formula & space group & case & theory & remark & top optical phonon [cm⁻¹] & experimental value \\
\hline
2H β-GaSe & - & under uniaxial strain of +0.75% in the [1-100] direction & HSE06+D3 & without LO-TO splitting & 309 & unstrained GaSe (hexagonal layered (beta), P63/mmc): highest zone-centre phonon = 306.4 cm⁻¹ (single crystal, Raman scattering) \\
TlZnF6 & P-1 & at the lattice parameters of HgTlF6 & r2SCAN+D3(BJ) & without LO-TO splitting & 494 & - \\
AuWHf2 & P4/mmm & - & HSE12s & without LO-TO splitting & 171 & - \\
MgPb3Se2Te2 & R3m & - & PET-MAD-S 1.6 (machine-learned potential) & without LO-TO splitting & 220 & - \\
LiGeTaO5 & C2/c & - & PBEsol & without LO-TO splitting & 908 & - \\
InGa2P2Bi & Cm & - & r²SCAN & without LO-TO splitting & 354 & - \\
MoRh & P4/mmm & - & HSE06 & without LO-TO splitting & 195 & - \\
ordered Sn0.25Si0.75O2 & Immm & - & PBEsol & without LO-TO splitting & 911 & - \\